DFT results

HSE06 run on MgTcO4F [C2/c] finished: theoretical minimum direct energy gap = 4.68 eV
HSE06 run on Ca3Cr2O8 [R-3c] finished: theoretical minimum direct energy gap = 2.19 eV
HSE06 run on Cs2TcO3F3 [Cmc21] finished: theoretical minimum direct energy gap = 4.54 eV
HSE06 run on columbite-type ZnV2O6 finished: theoretical minimum direct energy gap = 3.55 eV; vs experiment: ZnV2O6 (C2/m): smallest direct gap = 2.6 eV (powder, diffuse reflectance)
HSE06 run on TaCu3Po4 [P-43m] finished: theoretical minimum direct energy gap = 2.01 eV, theoretical E_gap with SO coupling = 1.10 eV
r2SCAN+rVV10 run on CdGe3S4 [R-3m] finished: theoretical minimum direct energy gap = 0.76 eV, theoretical E_gap with SO coupling = 0.08 eV
HSE06 run on CaLaAlSiN4 [P21] finished: theoretical minimum direct energy gap = 4.38 eV, theoretical E_gap with SO coupling = 4.27 eV, ρ = 4.43 g/cc, ΔE vs. competing phases = 49 meV per atom
HSE06 run on EuTcO3 [Pnma] finished: theoretical minimum direct energy gap = 1.21 eV, ρ = 8.07 g/cc, ΔE vs. competing phases = 34 meV per atom
HSE06 run on Be4BPS4 [R3m] finished: theoretical minimum direct energy gap = 4.44 eV
r2SCAN+U run on Cu3TiO4 [P2/m] finished: theoretical minimum direct energy gap = 1.41 eV
HSE06 run on CeThO4 [I41/amd] finished: theoretical minimum direct energy gap = 3.52 eV
HSE06 run on SrSn3Se4 [Pm] finished: theoretical minimum direct energy gap = 0.96 eV, theoretical E_gap with SO coupling = 0.84 eV
HSE06 run on GeSiS4 [I-4] finished: theoretical minimum direct energy gap = 3.81 eV, theoretical E_gap with SO coupling = 3.57 eV
HSE06 run on YGeNbO6 [P21/c] finished: theoretical minimum direct energy gap = 4.71 eV, theoretical E_gap with SO coupling = 4.62 eV
HSE06 run on In2AsSe [P-3m1] finished: theoretical minimum direct energy gap = 0.38 eV, theoretical E_gap with SO coupling = 0.33 eV
HSE06 run on ZnRe2N4 [Imm2] finished: theoretical minimum direct energy gap = 2.41 eV, theoretical E_gap with SO coupling = 0.60 eV
r2SCAN+U run on Cu2Ti5O11 [P-1] finished: theoretical minimum direct energy gap = 0.56 eV
HSE06 run on SnB2O4 [Pbcn] finished: theoretical minimum direct energy gap = 3.62 eV, theoretical E_gap with SO coupling = 3.58 eV, ρ = 4.08 g/cc, ΔE vs. competing phases = 56 meV per atom
HSE06 run on LaN [F-43m] finished: theoretical minimum direct energy gap = 3.20 eV, theoretical E_gap with SO coupling = 2.08 eV
HSE06 run on CsAsS3 [C2/m] finished: theoretical minimum direct energy gap = 2.42 eV
HSE06 run on Gd2Th2UO10 [C2/m] finished: theoretical minimum direct energy gap = 3.47 eV
HSE06 run on La2ZnO4 [Cmce] finished: theoretical minimum direct energy gap = 3.38 eV, theoretical E_gap with SO coupling = 3.38 eV
HSE06 run on Cu6Zn7Al4Se16 [I-43m] finished: theoretical minimum direct energy gap = 1.67 eV
HSE06 run on Be3Zn5As4I4 [P1] finished: theoretical minimum direct energy gap = 3.01 eV, theoretical E_gap with SO coupling = 2.84 eV
HSE06 run on La2O2(CN2) [P-3m1] finished: theoretical minimum direct energy gap = 5.09 eV
HSEsol run on Sb2SiO5 [P21] finished: theoretical minimum direct energy gap = 4.69 eV, theoretical E_gap with SO coupling = 4.37 eV, ρ = 4.44 g/cc, ΔE vs. competing phases = 65 meV per atom
HSE06 run on Ag2CrO4 [Fddd] finished: theoretical minimum direct energy gap = 1.66 eV, theoretical E_gap with SO coupling = 1.65 eV; vs experiment: Ag2CrO4 (Pnma): band gap = 1.75 eV
HSE06 run on NdCuS2 [P21/c] (remark: 4f levels left out) finished: theoretical minimum direct energy gap = 2.07 eV
HSE06 run on TaO2I [Cmcm] finished: theoretical minimum direct energy gap = 1.88 eV, theoretical E_gap with SO coupling = 1.51 eV
r2SCANh run on BaSi [P212121] finished: theoretical minimum direct energy gap = 0.54 eV, theoretical E_gap with SO coupling = 0.50 eV, ρ = 4.39 g/cc, ΔE vs. competing phases = 50 meV per atom; vs experiment: BaSi (Cmcm): density = 4.433 g/cm³ (X-ray)
HSE06 run on LiAgZnSiO4 [Pc] finished: theoretical minimum direct energy gap = 3.67 eV, theoretical E_gap with SO coupling = 3.07 eV, ρ = 4.85 g/cc, ΔE vs. competing phases = 19 meV per atom
HSE06 run on Ga2SbAs [Pna21] finished: theoretical minimum direct energy gap = 1.07 eV, theoretical E_gap with SO coupling = 0.89 eV; vs experiment: GaAs0.5Sb0.5 (alloy, F-43m): band gap = 0.81 eV